Calculated properties

r2SCAN gives ZnCd6S2Se5 (R3m) (-3.6% biaxial strain parallel to (0001)) a me* of 0.11 m_e.
AM05 gives Pb4Si3 (R3m) an electronic density of states near the Fermi level (within about 0.4 eV) of 0.322 states/eV per atom.
r2SCAN predicts that FeLaO3 (R-3c) (AFM ↑↓↑↓) has a calculated Eg of 1.75 eV.
PBEsol gives IrF4 (Fdd2) (at 2.5 gigapascals) an atomic volume of 12.2 A^3/atom.
HSE06 predicts that Ba2RuFeO6 (P4/mmm) (P4/mmm order with 67% unlike pairs) has a largest single-site spin moment (m_max) of 4.194 μ_B.
PBEsol predicts that Mg3NiAu2 (P4/mmm) has a heat of formation of -0.43 eV atom⁻¹.
DSH predicts that Mg2As2O7 (P-1) has a calculated Eg of 7.08 eV.
r²SCAN+D3(BJ) predicts that In3B3N4Sb2 (Amm2) has a heat of formation of 0.09 eV atom⁻¹.
PET-OMat-S+D3(BJ) (machine-learned potential) gives C6H6N2O2 (Pna2_1) (at 4 gigapascals) an atomic volume of 7.7 A^3/atom. When C6H6N2O2 (Pna21) at ambient pressure is measured, the volume is 9.22 Å³/atom (100 K, diffraction).
MACE-MPA-0 (machine-learned potential) gives Y5SbBi4 (I4/m) a B0 of 53 GPa.
r2SCAN predicts that PtTi2ZrSi4 (Pm) (-0.8% biaxial strain parallel to (001)) has a cell length a of 4.867 Å, a b-axis length of 3.663 Å, a length of lattice vector c of 7.170 Å, a crystal density of 6.422 g/cm3, an average distance from each atom to its closest neighbor of 2.456 Å and a smallest first-neighbour distance of titanium of 2.520 Å.
optB88-vdW predicts that InPd3Mg4 (P4/mmm) (ε_[001] = +2.4%, uniaxial) has an electronic density of states near the Fermi level (within about 0.2 eV) of 0.316 states/eV per atom.